{"compound": "Ga5As2Sb3", "space_group": "R3m, rhombohedral", "system": "-3% uniaxial strain along [0001]", "method": "r2SCAN+D3(BJ)", "volume [Å³ per atom]": 25.6}
{"compound": "WSSe", "space_group": "P-6m2", "method": "vdW-DF-cx", "volume [Å³ per atom]": 18.9}
{"compound": "cubic LaAlO3", "space_group": "Pm-3m", "system": "+3% uniaxial strain along [111]", "method": "PBEsol", "volume [Å³ per atom]": 10.9, "experiment": "unstrained LaAlO3 (Pm-3m): volume = 11.11 Å³/atom (diffraction)"}
{"compound": "WMo", "space_group": "Pmm2", "method": "PET-OMAD-S (machine-learned potential)", "volume [Å³ per atom]": 15.5}
{"compound": "yttrium indium phosphide YInP2", "space_group": "P4/mmm, tetragonal", "method": "SevenNet-l3i5 (machine-learned potential)", "volume [Å³ per atom]": 22.2}
{"compound": "MoGeSi", "space_group": "I4mm, tetragonal", "system": "-0.75% uniaxial strain along [001]", "method": "MACE-MPA-0 (machine-learned potential)", "volume [Å³ per atom]": 14.4}
{"compound": "zirconium titanium silicide ZrTiSi2", "space_group": "Pmmm, orthorhombic", "system": "at 4 GPa", "method": "r²SCAN", "volume [Å³ per atom]": 15.7}
{"compound": "hafnium germanate", "space_group": "Pmn21, orthorhombic", "system": "at 20 GPa", "method": "r²SCAN", "volume [Å³ per atom]": 10.1, "experiment": "HfGeO4 (I41/a) at ambient pressure: volume = 10.34 Å³/atom (diffraction)"}